First-principles data

Cd₅HgS₂Se₄ (P3m1), +0.8% biaxial strain parallel to (0001) by DFT (PBE) -> mean atomic volume 29.0 A^3/atom
ZrWSn₂S₈ (C2/m) by DFT (LDA) -> mean atomic volume 21.7 A^3/atom
Sn3CdO4 (P4mm) by rVV10 -> mean atomic volume 18.6 A^3/atom
spinel zinc thiochromite (Fd3̄m), -1.5% strain applied along the [001] axis by PET-OMat-S (machine-learned potential) -> mean atomic volume 18.0 A^3/atom [measured: unstrained ZnCr2S4 (Fd-3m): volume 17.78 Å³/atom (diffraction)]
Fe₃Pt₂Co₃ (P4̄m2) by EAM (force field) -> mean atomic volume 11.9 A^3/atom
Cu₂Al₂S₃Se (C2) by PET-MAD-S 1.6+D3(BJ) (machine-learned potential) -> mean atomic volume 18.8 A^3/atom
CuPt-ordered InGaSb₂ by DFT (PBE) -> mean atomic volume 33.3 A^3/atom
La3Ga2Al2Cl (Cm), -0.8% uniaxial strain along [010] by MACE-MPA-0 (machine-learned potential) -> mean atomic volume 24.7 A^3/atom